Simulation summary

Compound, Symmetry, Case, measured, Method, Remark, Result
rock-salt ZnTe, Fm-3m, -, ZnTe (F-43m): bulk modulus = 50.9 GPa, DFT (LDA), -, bulk modulus K 70 GPa
CKNO, R3m, -, -, SevenNet-0 (machine-learned potential), -, mean atomic volume 20.7 A^3/atom
PdS2, Pa-3, lattice parameters set to PdSe2 values, -, DFT (r2SCAN), -, density of electronic states g(E) within roughly 0.4 eV on either side of the Fermi level 0.608 states/eV per atom; elastic stiffness constant C11 -14.35 GPa; elastic stiffness constant C12 65.03 GPa; elastic stiffness constant C44 28.51 GPa
CdNaP, P63mc, -, -, DFT (PBE), doubtful: the gap is so narrow that the bands may be inverted, directionally averaged hole effective mass (harmonic mean) 0.113 m_e
Cs2CdSnBr5Cl, Amm2, -, -, PBE+D3, -, formation energy per atom -1.76 eV atom⁻¹
elpasolite AlF6K2Na, -, +1% isotropic strain within the (110) plane, unstrained AlF6K2Na (Fm-3m): volume = 13.36 Å³/atom (diffraction), PET-OMat-S (machine-learned potential), -, mean atomic volume 14.3 A^3/atom
BaCaTi2O6, Pmm2, -, -, DFT (PBEsol), -, mean atomic volume 12.2 A^3/atom
InN4ScY2, C2/m, under uniaxial strain of -1.2% in the [001] direction, -, DFT (PBEsol), without LO-TO splitting, highest-frequency Γ mode without LO–TO splitting 574 cm-1